{"compound": "V2O5", "space_group": "Pnma", "method": "PET-OMat-S (machine-learned potential)", "volume [Å3/atom]": 14.4, "experiment": "V2O5 (Pmmn): volume = 12.80 Å³/atom (292 K, diffraction)"}
{"compound": "SiGe4C3", "space_group": "I-42m", "system": "+3% biaxial strain in the (100) plane", "method": "r2SCAN", "volume [Å3/atom]": 14.6}
{"compound": "W4Se5Te3", "space_group": "Cm", "method": "rev-vdW-DF2", "volume [Å3/atom]": 22.5}
{"compound": "uranium trisilicide", "space_group": "Pm-3m", "system": "+1.5% biaxial strain in the (001) plane", "method": "OFR2", "volume [Å3/atom]": 16.2, "experiment": "unstrained USi3 (Pm-3m): volume = 16.36 Å³/atom (diffraction)"}
{"compound": "Sc4TeSe5", "space_group": "C2", "system": "+2.4% uniaxial strain along [100]", "method": "PET-OMat-S (machine-learned potential)", "volume [Å3/atom]": 25.8}
{"compound": "Ni2CrMg5O8", "space_group": "P4/mmm", "method": "r2SCAN", "volume [Å3/atom]": 9.3}
{"compound": "NiRhVTa5", "space_group": "P1", "system": "P1 order with 58% unlike pairs", "method": "PBEsol", "volume [Å3/atom]": 15.8}
{"compound": "Ba4YSbO8", "space_group": "Cmmm", "method": "PBEsol", "volume [Å3/atom]": 16.9}
{"compound": "Si3Ge5O16", "space_group": "P1", "system": "at 6 GPa", "method": "rigid-ion Morse (force field)", "volume [Å3/atom]": 12.3}
{"compound": "MAX-phase GaV2C", "system": "-1% biaxial strain in the (0001) plane", "method": "r2SCAN", "volume [Å3/atom]": 11.6}
{"compound": "Ga2ZnCo9", "space_group": "P4/mmm", "method": "PBEsol", "volume [Å3/atom]": 11.0}
{"compound": "SnZnAg2SeTe3", "space_group": "Cm", "method": "MACE-MPA-0 (machine-learned potential)", "volume [Å3/atom]": 31.6}
{"compound": "Nb5MnPt4", "space_group": "P4/mmm", "method": "HSE06", "volume [Å3/atom]": 15.7}
{"compound": "A-gadolinia", "system": "-0.8% biaxial strain in the (11-20) plane", "method": "PBEsol", "volume [Å3/atom]": 13.8, "experiment": "unstrained Gd2O3 (Ia-3): volume = 15.70 Å³/atom (diffraction)"}
{"compound": "Zn5Ag", "space_group": "Cmmm", "system": "-1.5% uniaxial strain along [010]", "method": "MACE-MPA-0 (machine-learned potential)", "volume [Å3/atom]": 15.2}
{"compound": "AgCaSrN", "space_group": "Cmcm", "method": "r2SCAN", "volume [Å3/atom]": 22.3}
{"compound": "Sn2Pt3NiLa4", "space_group": "Cm", "system": "+2% biaxial strain in the (010) plane", "method": "SevenNet-l3i5 (machine-learned potential)", "remark": "doubtful: it relaxed to a cell whose proportions differ from the given one's by over 8%", "volume [Å3/atom]": 25.1}
{"compound": "NiPt2CoFe6", "space_group": "P4mm", "system": "at 2.5 GPa", "method": "r2SCAN", "volume [Å3/atom]": 12.3}
{"compound": "Al2InAsSb2", "space_group": "Cm", "method": "PET-OMat-S (machine-learned potential)", "volume [Å3/atom]": 29.7}
{"compound": "Cr2YSi2", "space_group": "I4/mmm", "method": "AM05", "volume [Å3/atom]": 15.7}
{"compound": "Ag6GeSO8", "space_group": "I41/amd", "method": "PBEsol", "volume [Å3/atom]": 13.5, "experiment": "volume = 14.42 Å³/atom (diffraction)"}
{"compound": "Mo3Ta4", "space_group": "C2/m", "system": "-1% biaxial strain in the (001) plane", "method": "MACE-MPA-0 (machine-learned potential)", "volume [Å3/atom]": 16.8}
{"compound": "Ni5AgCu4Sb2", "space_group": "Cm", "method": "r2SCAN", "volume [Å3/atom]": 13.0}
{"compound": "CoPt2Ni8", "space_group": "C2/m", "method": "PBEsol", "volume [Å3/atom]": 11.3}